First-principles data

According to HSE06, ordered In<sub>0.8</sub>Ga<sub>0.2</sub>N [I4/m] (uniaxial strain ε = +0.8% along [100]) has a calculated energy gap of 1.22 eV. Experimentally, In0.8Ga0.2N (alloy, P63mc) has a band gap of 0.98 eV (film, 10 K, photoluminescence). According to r2SCAN, BaCa<sub>3</sub>Cu<sub>2</sub>Rh<sub>6</sub> [R3m] (uniaxial strain ε = -1.2% along [0001]) has a calculated energy gap of 0.00 eV.